{"formula": "AsP3", "sg": "R3m", "xc": "HSEsol", "V/N [Å³ per atom]": 26.9}
{"formula": "cubic CaCu3Ni4O12", "sg": "Im-3", "case": "no spin", "xc": "r2SCAN", "V/N [Å³ per atom]": 9.0}
{"formula": "tetragonal YCo2B2C", "sg": "I4/mmm", "xc": "r2SCAN", "V/N [Å³ per atom]": 10.7}
{"formula": "hexagonal LaHBr2", "sg": "P63/mmc", "xc": "r²SCAN+rVV10", "V/N [Å³ per atom]": 25.4}
{"formula": "hexagonal SiB3O6", "sg": "P-6", "xc": "r2SCAN", "V/N [Å³ per atom]": 25.3}
{"formula": "tetragonal calcium molybdenum oxide", "sg": "P4/nbm", "xc": "r2SCAN", "V/N [Å³ per atom]": 12.8, "expt.": "CaMoO4 (I41/a): volume 12.98 Å³/atom (diffraction)"}
{"formula": "orthorhombic Y2InAs", "sg": "Pmmn", "xc": "r2SCAN", "V/N [Å³ per atom]": 26.4}
{"formula": "CsFeSiO4", "sg": "P63", "xc": "r²SCAN+U", "V/N [Å³ per atom]": 17.2}